- ErIrSi3 (I4mm): HSE volume 17 Å³ per atom
- C7Si4Ti3 (R3m): GGA-PBEsol elastic constant C13 97.27 GPa, elastic constant C33 402.8 GPa, elastic constant C44 10.62 GPa, Poisson's ratio (Hill average) 0.374
- Al4SrY (F-43m): r²SCAN (remark: without LO-TO splitting) highest zone-center phonon frequency 346 cm⁻¹
- Mg2S3SeSi (P1): PET-OMAD-S (machine-learned potential) formation energy -1.0 eV per atom
- O5Ta2 (Cmmm), at 6 GPa: vdW-DF2 volume 14 Å³ per atom [measured: O5Ta2 (Pmmm) at ambient pressure: volume 12.73 Å³/atom (diffraction)]
- Re2Se3Te (P-6m2): rVV10 formation energy 0.1 eV per atom
- NaSe (R3m): TASK calculated band gap 1.5 eV
- FH3K2Mg (Immm), at 4.5 GPa: GGA-PBEsol lowest optical phonon at the zone centre (negative if imaginary) 123.5 cm⁻¹, mean electronic relative permittivity 2.934, long-wavelength refractive index (mean over directions) 1.713